Calculations on Li2CaCo2N2 in Cmmm with r2SCAN yield a largest atomic moment of 1.42 μB, a magnetisation of 0.00 T and a lead of parallel spins over the best other order of -228 meV per magnetic atom.
Calculations on Li7MoTc5O24 in Pmn2_1 with HSE06 yield a calculated band gap of 3.67 eV.
With r2SCAN, we obtain for InAlTe3 in Cm a calculated band gap of 0.91 eV.
With r2SCAN+rVV10, we obtain for CuSe2Cl in I2_12_12_1 a magnetic moment of 0.00 μB/atom.
With r2SCAN, we obtain for EuTa4N5 in P63/mmc a magnetic moment of 0.00 μB/atom.
Calculations on SrAg4Sb2 in R-3m with r2SCAN+rVV10 yield a formation energy of -0.36 eV/atom.
With HSE06, we obtain for KSb2Cl7 in Ima2 a calculated least direct gap of 4.30 eV.
Calculations on Cu3MoO6 in P1 with r2SCAN yield a largest atomic moment of 0.61 μB, a magnetisation of 0.00 T and a lead of parallel spins over the best other order of -22 meV per magnetic atom.
Calculations on antimony trioxide (Sb2O3) in C2/m with PBE yield a magnetic moment of 0.00 μB/atom.
Calculations on SrLaCu4 in F-43m with PBEsol yield a magnetic moment of 0.00 μB/atom.
With r2SCAN+rVV10, we obtain for Mg2In2Se5 in P-3m1 a magnetic moment of 0.00 μB/atom.
Calculations on BiSbS2F2 in Cmc21 with r2SCAN yield a formation energy of -1.29 eV/atom.
With r2SCAN, we obtain for cristobalite-type boron phosphate a volume of 10.5 Å³/atom. Experiment gives it a volume of 10.38 Å³/atom (diffraction).
Calculations on Cs2GeXeF6 in I4/mmm with DD-RSH-CAM with spin-orbit coupling yield a calculated excess of the least direct gap over the band gap by DD-RSH-CAM of 0.02 eV.
With r2SCAN, fully quasi-harmonic, we obtain for VRuRhZn in P4/nmm a mean linear thermal expansion at 300 K in the full quasi-harmonic approximation by r2SCAN of 8.3 10⁻⁶/K.
Calculations on Cu2B2O5 in P-1 with r2SCAN yield a density of 4.29 g/cm³, an energy above competing phases of 98 meV/atom and a cohesive energy of 5.52 eV/atom.
Calculations on Cs2CrI4 in Cmce with r2SCAN+rVV10 fit to orders, mean field yield a mean-field Curie temperature by the fit to orders of 674 K.
Calculations on Sr2LuSbO6 in Fm-3m (compare: structure) with RPBE against the same structure yield an energy in RPBE above the lower structure in its try's report of 38 meV per atom.
With r2SCAN, we obtain for NaLi2AlH6 in R3 a volume of 9.1 Å³/atom.
Calculations on Ti3B8P6 in P-3m1 with PBE yield a magnetic moment of 0.00 μB/atom.
With HSE06, we obtain for CaZnH4 in Cmcm a calculated least direct gap of 4.54 eV.
Calculations on Pb3IF5 in Pmn2_1 with PBE yield a magnetic moment of 0.00 μB/atom.
With r2SCAN, we obtain for EuNi4Cu in P-6m2 a formation energy of -0.12 eV/atom.
With r2SCAN, we obtain for lithium oxide (Li2O) in P4/nmm a formation energy of -1.91 eV/atom. When Li2O (Fm-3m) is measured, the formation enthalpy is -598 kJ/mol (298 K, Kubaschewski thermochemical tables).
Calculations on Rb2FeF4 in I4/mmm with HSE06 yield a calculated least direct gap of 3.55 eV and a density of 4.06 g/cm³.
With r2SCAN+rVV10, we obtain for NaMg2PBr2 in P-3m1 a formation energy of -1.31 eV/atom.
Calculations on K2HgTe in Fm-3m with HSE06 yield a calculated least direct gap of 2.38 eV.
Calculations on D-type erbium disilicate with HSE06 (remark: 4f levels left out) yield a calculated least direct gap of 6.77 eV.
With r2SCAN, we obtain for Mn2NiSb2 in P-6m2 a density of 7.54 g/cm³, an energy above competing phases of 140 meV/atom, a cohesive energy of 3.42 eV/atom and a states at Fermi level of 0.39 per eV per atom.
With PBEsol, we obtain for KIn2F7 in Cmmm a volume of 13.7 Å³/atom. Experiment gives KIn2F7 (P21/m) a volume of 14.44 Å³/atom (diffraction).
Calculations on WXe2Cl6 in Fm-3m with r2SCAN+rVV10 yield a shear modulus of 1 GPa and a Young's modulus of 3 GPa.
Calculations on K2LiScP2 in P-4m2 with HSEsol yield a volume of 24.0 Å³/atom.